DFT results

chalcopyrite lithium thioindate by r²SCAN, fully quasi-harmonic → orientationally averaged coefficient of linear thermal expansion α_L at 300 K from fully quasiharmonic r²SCAN calculations 10.7 10⁻⁶/K; vs experiment: LiInS2 (orthorhombic wurtzite-type (beta-NaFeO2 type), Pna21): linear thermal expansion coefficient 16.4 10⁻⁶/K (single crystal, along b, 293 K, absolute interferometric dilatometry)
Li₂CaN₂ (I4/mmm, No. 139) by r²SCAN → magnetic moment 0.0 μB per atom
YBF (R-3m, No. 166) by r²SCAN+rVV10, from the optical spectrum → Drude plasma frequency 1.93 eV
Ag₂AlBS₄ (P222₁, No. 17) by r²SCAN → enthalpy of formation -0.6 eV/atom
Al₅AsO₉ (Cmc2₁, No. 36) by HSE06 → calculated bandgap energy 6.0 eV
Mg₅Ga₃ (I4/mcm, No. 140) by r²SCAN → minimum plasma energy ħω_p over all directions 5.29 eV, maximum plasma frequency over all directions 5.37 eV, root-mean-square band velocity at E_F 8.11 10⁵ m/s, resistivity–mean free path product 15.1 10⁻¹⁶ Ω m², resistivity–mean free path product along the most favorable axis 15.0 10⁻¹⁶ Ω m², highest ρλ among the transport axes 15.3 10⁻¹⁶ Ω m²
Na₅S₂Br (P3m1, No. 156) by r²SCAN+rVV10 → mean atomic volume 26 A^3/atom
TlSc(SO₄)₂ (P-3m1, No. 164) by r²SCAN+rVV10 → magnetic moment 0.0 μB per atom
lithium stannate (C2/c, No. 15) by r²SCAN → calculated minimum vertical gap between the valence and conduction bands 3.60 eV
Ag₂ZnF₄ (I4/mmm, No. 139) by r²SCAN, of the electrons alone, at long wavelengths → optical refractive index 1.729, optical anisotropy Δn 0.017
NaSnSb (P6₃mc, No. 186) by r²SCAN+rVV10 → calculated minimum vertical gap between the valence and conduction bands 0.70 eV
RhHg₂ (P4/mmm, No. 123) by PBE → crystallographic density D_x 12.70 g/cm3, energy relative to competing phases -17 meV per atom, cohesive energy E_c 2.04 eV/atom, DOS(E_F) 0.35 per eV per atom
BaNi₂P₂ (I4/mmm, No. 139) by r²SCAN → flat-surface absorptance averaged over the solar spectrum 47 %, plasmonic figure of merit −ε′/ε″ at 633 nm 0.12, reflectance at 633 nm 38 %, visible light transmittance of a film 10 nm thick 53 %, difference in reflectivity between polarization directions at a wavelength of 633 nm 13 points, ratio of the second-largest to the largest principal plasma energy 1
π-SmBO3 (C2/c) by r²SCAN (remark: 4f levels left out) → calculated minimum vertical gap between the valence and conduction bands 5.66 eV
KWO₂N (Pmc2₁, No. 26) by r²SCAN+rVV10 → lowest optical phonon frequency 76 cm⁻¹, highest phonon frequency at Γ with the non-analytical term correction 1103 cm⁻¹, combined spectral width of the hyperbolic regions 554 cm⁻¹, frequency of the softest polar mode 164 cm⁻¹
Bi₂CdS₄ (C2/m, No. 12) by r²SCAN → clamped-ion dielectric permittivity ε(∞) 9.58, lowest optical phonon frequency 8 cm⁻¹, highest phonon frequency at Γ with the non-analytical term correction 300 cm⁻¹